DFT results

Crystal	Space group	Case	Functional	Remark	Cell volume per atom [A^3/atom]	experimental value
WVRu6	P-6m2	-	r2SCAN+D3(BJ)+SOC	-	13.6	-
tetragonal LiLuS2	I41/amd, no. 141	-	PBEsol	-	18.8	-
monoclinic lanthanum disilicate (La2Si2O7)	C2/m, no. 12	-	PBEsol	-	14.5	La2Si2O7 (P-1): volume 13.17 Å³/atom (diffraction)
orthorhombic HfIrCu	Cmcm, no. 63	-	vdW-DF3-opt1	-	15.8	-
orthorhombic HfSn2GeO8	Cmm2, no. 35	-	PBEsol	-	11.5	-
tetragonal Ge2C	I-4m2, no. 119	-	WC	-	15.1	-
tetragonal CdIn5	P4/mmm, no. 123	-	PET-OMAD-S (machine-learned potential)	-	24.8	-
Na2BaSrAs2	P-4m2	-	PET-OMAD-S (machine-learned potential)	-	32.2	-
trigonal HfPt2S3Se3	P3m1, no. 156	-	r2SCAN+rVV10	-	21.1	-
Hf2Br5Cl	Amm2	-	r2SCAN+D3(BJ)	-	30.1	-
hexagonal ordered MoSe1.5Te0.5	P-6m2, no. 187	-	PET-OMAD-S+D3(BJ) (machine-learned potential)	-	19.7	-
monoclinic vanadia (V2O5)	Cc, no. 9	-	r2SCAN	-	17.3	V2O5 (Pmmn): volume 12.91 Å³/atom (diffraction)
fcc iridium	-	-	r2SCAN+D3(BJ)	-	14.1	volume 14.15 Å³/atom (diffraction)
tetragonal Ti4Fe	I4/m, no. 87	under 6 GPa	MACE-MPA-0 (machine-learned potential)	-	14.7	-
NiS2	Pnnm	-	LDA	-	14.0	NiS2 (Pa-3): volume 15.33 Å³/atom (diffraction)
Ta3Pd	Cmmm	-	vdW-DF-cx	-	16.9	-
monoclinic ordered Si0.5Ge0.125Sn0.375	P2, no. 3	+2.4% strain applied along the [001] axis	PBEsol	-	25.5	-
rhombohedral silver indium telluride (AgInTe2)	R3m, no. 160	-	MS0	-	33.4	AgInTe2 (I-42d): volume 33.02 Å³/atom (diffraction)
tetragonal SbSO	I4/mmm, no. 139	-	PBEsol	-	17.1	-
orthorhombic Ta2WVC4	Amm2, no. 38	-	BEEF-vdW	-	10.8	-
LaAg2Al2	I4/mmm	at 3 GPa	HSE06	-	20.9	-
tetragonal ZrIr2In	P4/mmm, no. 123	-	LAK	-	17.8	-
BaBiO2I	I4mm	-	PBEsol	-	23.7	BaBiO2I (Cmcm): volume 24.69 Å³/atom (diffraction)
rhombohedral KSr2O6I	R-3, no. 148	-	r2SCAN	-	15.4	-
hexagonal barium nickelate (BaNiO3)	P63mc, no. 186	+3% strain applied along the [11-20] axis	optB88-vdW	doubtful	13.6	unstrained BaNiO3 (P63mc): volume 13.20 Å³/atom (diffraction)
tetragonal AuMg4	I4/mmm, no. 139	-	MACE-MPA-0 (machine-learned potential)	-	20.6	-
tetragonal ordered SrScIn0.75Ga0.25	I4mm, no. 107	-	r2SCAN	-	31.5	-
trigonal VWSe3Te	P3m1, no. 156	-	HSE06+D3(BJ)	-	19.9	-
Mg3ZnSe4	P-43m	-	PET-OMat-S (machine-learned potential)	-	26.1	-
rhombohedral CdSiBr6	R-3, no. 148	-	r2SCAN+rVV10	-	26.4	-
trigonal TiPt2S2Se4	P3m1, no. 156	under 4 GPa	LDA	-	18.0	-
tetragonal CuAuAgIn	P42/mmc, no. 131	-	PBEsol	-	16.5	-